Calculated properties

crystal & space group & system & functional & remark & result & experimental value \\
\hline
CdZnF$_{4}$ & - & 2D sheet & HSE06 & - & EA 4.15 eV & - \\
NiCu$_{7}$In$_{4}$ & P$\bar{3}$m1, trigonal & at 8 GPa & r2SCAN & - & calculated bandgap energy 0.00 eV & - \\
PbZnSSe & R3m & on the lattice of PbSnSSe & vdW-DF-cx & - & calculated bandgap energy 0.69 eV & - \\
HfZrTi$_{2}$O$_{8}$ & P422, tetragonal & -1.5% uniaxial strain along [110] & r2SCAN & - & atomic volume 10.4 A^3/atom & - \\
TlAlO$_{2}$ & Fd$\bar{3}$m, cubic & - & PBEsol & - & calculated bandgap energy 2.10 eV & - \\
Ag$_{3}$Sb & P$\bar{6}$m2, hexagonal & - & r2SCAN & doubtful: it includes the strain energy of another functional's geometry & relative energy vs. the Pmmn polymorph 126.5 meV per atom & - \\
AgCu$_{2}$In & P3m1, trigonal & - & PBE & doubtful & density of states within about 0.2 eV of the Fermi energy 0.280 states/eV per atom & - \\
TaCrN2 & P3m1 & spins alternating (10-10) planes & PBEsol & - & magnetization M 0.00 μB per atom & - \\
LiVF3 & R-3 & - & PBEsol & doubtful & electron band mass 4.87 m_e & - \\
Zn$_{2}$STe & R3m, rhombohedral & +1.6% biaxial strain in the (0001) plane & HSE06@PBE & - & calculated bandgap energy 1.16 eV & unstrained ZnS0.5Te0.5 (alloy): band gap 2.36 eV \\
LiInO2 & I41/amd & +2% uniaxial strain along [001], other dimensions held & PBE & - & lowest optical phonon frequency at Γ (imaginary shown as negative) 96.96 cm⁻¹ & - \\
ordered In$_{0.25}$Ga$_{0.25}$Al$_{0.5}$N & No. 111 & under biaxial strain of +1% in the (001) plane, other dimensions fixed & r2SCAN+D3(BJ) & - & strain-induced change in total energy 2.634 meV per atom; average in-plane stress (tensile positive) 4.064 GPa & - \\
MoSSe & P-3m1 & - & rev-vdW-DF2 & without LO-TO splitting & top zone-centre optical mode 429 cm⁻¹ & MoSSe (Janus 2H-type monolayer, P3m1): highest zone-centre phonon 441 cm⁻¹ (monolayer, 298 K, Raman) \\
ZrW2N3 & Immm & - & MS2 & doubtful: it includes the strain energy of another functional's geometry & ΔH$_{f}$ -0.49 eV per atom & - \\
WMo$_{3}$Se$_{8}$ & Imm2, orthorhombic & +1.6% biaxial strain in the (010) plane & PBE+D3(BJ) & - & atomic volume 20.3 A^3/atom & - \\
CrSi2 & P6422 & -2.25% biaxial strain in the (0001) plane, other dimensions held & PBEsol & without LO-TO splitting & top zone-centre optical mode 512 cm⁻¹ & unstrained CrSi2 (P6422): highest zone-centre phonon 456 cm⁻¹ (single crystal, 295 K, circularly polarised Raman) \\
LiInPI & R3m, rhombohedral & - & PBEsol & - & ΔH$_{f}$ -0.58 eV per atom & - \\
Y2CaSe4 & Fd-3m & - & PET-OMAD-S (machine-learned potential) & - & atomic volume 29.7 A^3/atom & - \\
MgCdZn$_{2}$Te$_{4}$ & Cm, monoclinic & - & PBE+D3(BJ) & - & hole conductivity effective mass (directional harmonic mean) 0.242 m_e & - \\
hexagonal silver oxide & - & - & MACE-MPA-0 (machine-learned potential) & - & atomic volume 14.5 A^3/atom & Ag2O (Pn-3m): volume 17.50 Å³/atom (diffraction) \\
NbTaAl10 & P312 & - & PET-OMat-S (machine-learned potential) & - & bulk modulus 107 GPa & - \\
ZrTiN$_{2}$ & C2/m, monoclinic & C2/m order & r2SCAN & - & calculated bandgap energy 0.00 eV & - \\
ZrPt$_{2}$Se$_{6}$ & P$\bar{3}$m1, trigonal & - & SCAN & - & density of states within about 0.2 eV of the Fermi energy 0.127 states/eV per atom & - \\
Sr2HfZrO6 & Pmm2 & at 9 GPa & PET-OMat-S (machine-learned potential) & - & atomic volume 13.6 A^3/atom & - \\
KBiTi$_{2}$O$_{6}$ & Pmm2, orthorhombic & - & PBE & - & ΔH$_{f}$ -2.48 eV per atom & - \\
SnZnO$_{2}$ & P4mm, tetragonal & - & vdW-DF2 & - & calculated smallest valence-to-conduction band gap at the same k-point 2.035 eV & - \\
eta2-AlCu & C2/m & -1.2% uniaxial strain along [001] & LDA & - & longest Cu bond length in the first coordination shell 2.696 Å; mean lateral strain ε$_{lat}$ 0.326 % & - \\
Pt$_{3}$CoGe$_{2}$Si$_{2}$ & Pm, monoclinic & - & PET-OMat-S (machine-learned potential) & - & bulk modulus 164 GPa & - \\
NiO2 & - & sheet, +1.5% biaxial strain in its plane & HSE06 & doubtful: the step to a band edge, which was taken from another method's bands, may not hold here & calculated smallest valence-to-conduction band gap at the same k-point 3.034 eV & - \\
Zr$_{3}$Se$_{4}$Te$_{2}$ & P$\bar{3}$m1, trigonal & - & rev-vdW-DF2 & - & calculated bandgap energy 0.00 eV & - \\
MgTi$_{2}$O$_{5}$ (magnesium dititanate) & Cmcm, orthorhombic & on the lattice of MgZr2O5 & PBE & - & calculated smallest valence-to-conduction band gap at the same k-point 2.535 eV & unstrained MgTi2O5 (pseudobrookite, Cmcm): band gap 3.4 eV \\
LaH$_{2}$F & P4/mmm, tetragonal & - & optB88-vdW & - & electron band mass 0.91 m_e & - \\